## ordered IrGe0.25Si0.75 in Pm, No. 6
revPBE results
N(E) within ~0.2 eV of E_F: 0.476 states/eV per atom

## Mo3TaCN in Cm, No. 8
DFT (LDA) results
N(E) within ~0.2 eV of E_F: 0.574 states/eV per atom

## SiSn in Pm-3m, at 2 GPa
LAK results
N(E) within ~0.2 eV of E_F: 0.483 states/eV per atom
⟨v_F⟩: 15.69 10⁵ m/s
enthalpy relative to the I-4m2 phase: 223.8 meV atom⁻¹

## CoRh in Pm, No. 6
DFT-PBEsol results
N(E) within ~0.2 eV of E_F: 1.416 states/eV per atom
electron spin polarization in an energy window around E_F: -12.36 %
largest single-site spin moment (m_max): 1.707 μ_B

## Ni2Pd in Immm, No. 71
DFT-PBE results
N(E) within ~0.2 eV of E_F: 1.691 states/eV per atom
⟨v_F⟩: 2.363 10⁵ m/s
electron spin polarization in an energy window around E_F: -82.55 %
largest single-site spin moment (m_max): 0.790 μ_B
direction-averaged ω_p: 6.407 eV

## rocksalt TiC in Fm-3m, No. 225, at the lattice parameters of TiN
DFT-PBE results
N(E) within ~0.2 eV of E_F: 0.144 states/eV per atom
Hill-averaged shear modulus G_H: 206.5 GPa
VRH Young's modulus: 508.9 GPa
elastic stiffness coefficient c11: 656.5 GPa
elastic stiffness coefficient c12: 146.9 GPa
elastic stiffness coefficient c44: 179.4 GPa
measured: unstrained TiC (Fm-3m): Young's modulus 450 GPa (refractory fibre), C11 513 GPa (single crystal, 298 K), C12 110 GPa (single crystal), C44 175 GPa; unstrained TiC (cubic, Fm-3m): shear modulus 182 GPa (293 K, polycrystal average from single-crystal data)

## CSi9 in I-4m2
vdW-DF-cx results
remark: doubtful
N(E) within ~0.2 eV of E_F: 0.045 states/eV per atom

## ordered Ta0.25Nb0.75N in Imm2, No. 44
DFT-PBEsol results
N(E) within ~0.2 eV of E_F: 0.197 states/eV per atom

## PdTiNb2Si4 in Pm, No. 6
MS2 results
N(E) within ~0.2 eV of E_F: 0.402 states/eV per atom

## LiMgSn in P63/mmc
PBE+rVV10L results
N(E) within ~0.2 eV of E_F: 0.420 states/eV per atom

## BiI in P6_3/mmc, No. 194
DFT (LDA) results
N(E) within ~0.2 eV of E_F: 1.014 states/eV per atom
⟨v_F⟩: 5.135 10⁵ m/s
total-energy difference E − E_C2/m: 709.9 meV atom⁻¹

## AlRuLa2O6 in P4/mmm, No. 123
DFT (r2SCAN) results
N(E) within ~0.2 eV of E_F: 0.184 states/eV per atom
electron spin polarization in an energy window around E_F: -68.01 %
largest single-site spin moment (m_max): 0.731 μ_B

## AlGa2NAs2 in P3m1, No. 156
DFT-PBEsol results
N(E) within ~0.2 eV of E_F: 0.072 states/eV per atom
Hill-averaged shear modulus G_H: 39.06 GPa
VRH Young's modulus: 102.2 GPa
elastic stiffness coefficient c11: 134.7 GPa
elastic stiffness coefficient c12: 70.05 GPa
elastic stiffness coefficient c13: 49.60 GPa

## LiIrAl2 in Fm-3m, on the lattice of LiIrGa2
DFT-PBEsol results
N(E) within ~0.2 eV of E_F: 0.392 states/eV per atom
⟨v_F⟩: 7.762 10⁵ m/s
Hill-averaged shear modulus G_H: 65.33 GPa
VRH Young's modulus: 169.1 GPa
elastic stiffness coefficient c11: 177.6 GPa
elastic stiffness coefficient c12: 116.3 GPa

## CdMg in P-6m2
DFT (LDA) results
N(E) within ~0.2 eV of E_F: 0.288 states/eV per atom
⟨v_F⟩: 11.23 10⁵ m/s

## full-Heusler SnCo2Ti, uniaxial strain ε = +1% along [110]
DFT-PBEsol results
remark: doubtful
N(E) within ~0.2 eV of E_F: 0.412 states/eV per atom
electron spin polarization in an energy window around E_F: 36.73 %

## MgLu2Al in Fm-3m
DFT-PBEsol results
N(E) within ~0.2 eV of E_F: 0.577 states/eV per atom
⟨v_F⟩: 4.029 10⁵ m/s

## ThCu2 in P6/mmm
DFT (r2SCAN) results
N(E) within ~0.2 eV of E_F: 0.663 states/eV per atom
⟨v_F⟩: 4.297 10⁵ m/s

## ordered In0.5Al0.5 in R-3m, No. 166
WC results
N(E) within ~0.2 eV of E_F: 0.431 states/eV per atom
⟨v_F⟩: 13.71 10⁵ m/s

## NaPb3 in P4/mmm
DFT (r2SCAN) results
remark: doubtful
N(E) within ~0.2 eV of E_F: 0.483 states/eV per atom
⟨v_F⟩: 5.876 10⁵ m/s

## MoTiBa2O6 in P4/mmm, No. 123, -1.5% equibiaxial strain in (001), other strain components zero
DFT-PBE results
N(E) within ~0.2 eV of E_F: 0.242 states/eV per atom
strain energy per atom: 8.448 meV atom⁻¹
average in-plane stress (tensile positive): -6.710 GPa

## CoMnP in P-62m, No. 189
DFT-PBEsol results
N(E) within ~0.2 eV of E_F: 0.601 states/eV per atom
largest single-site spin moment (m_max): 2.606 μ_B

## Ga2MgLiGe2 in P3m1, No. 156
AM05 results
N(E) within ~0.2 eV of E_F: 0.291 states/eV per atom

## Zn2FeCr in P4/mmm, No. 123
WC results
remark: not the ground state
N(E) within ~0.2 eV of E_F: 0.764 states/eV per atom
⟨v_F⟩: 2.381 10⁵ m/s
electron spin polarization in an energy window around E_F: -28.27 %
largest single-site spin moment (m_max): 2.778 μ_B

## CuCs2F6 in Fm-3m, No. 225, uniaxial strain ε = -2% along [111]
DFT-PBE results
N(E) within ~0.2 eV of E_F: 0.603 states/eV per atom
electron spin polarization in an energy window around E_F: 99.99 %
largest single-site spin moment (m_max): 0.482 μ_B
strain energy per atom: 0.719 meV atom⁻¹
stress along the uniaxial loading direction (positive for tension): -0.324 GPa

## Sb in P63/mmc
DFT-PBE results
remark: doubtful
N(E) within ~0.2 eV of E_F: 0.461 states/eV per atom

## MoTiSi4 in F222, No. 22, uniaxial strain ε = +1% along [100]
DFT (LDA) results
N(E) within ~0.2 eV of E_F: 0.380 states/eV per atom

## Co2IrTa in P4/mmm, No. 123, +3.38% shear, axes [110] and [001]
DFT-PBEsol results
N(E) within ~0.2 eV of E_F: 0.830 states/eV per atom
⟨v_F⟩: 3.040 10⁵ m/s
strain energy per atom: 9.358 meV atom⁻¹
shear stress: 6.989 GPa

## cubic perovskite CoSrO3 in Pm-3m, No. 221
optB88-vdW results
N(E) within ~0.2 eV of E_F: 0.705 states/eV per atom
electron spin polarization in an energy window around E_F: -75.82 %
largest single-site spin moment (m_max): 1.856 μ_B
measured: ordered moment 2.5 μB (cubic perovskite, single crystal, for Co, high-pressure synthesis)

## PbGePAs in R3m, No. 160
DFT (r2SCAN) results
N(E) within ~0.2 eV of E_F: 0.327 states/eV per atom
⟨v_F⟩: 9.169 10⁵ m/s

## ZrMoSe4, atomically thin sheet, at the lattice parameters of MoReSe4
DFT (r2SCAN) results
N(E) within ~0.2 eV of E_F: 0.472 states/eV per atom

## PtIrW2 in Pmm2, No. 25, -2.25% equibiaxial strain in (100), other strain components zero
DFT (LDA) results
N(E) within ~0.2 eV of E_F: 0.475 states/eV per atom
⟨v_F⟩: 5.371 10⁵ m/s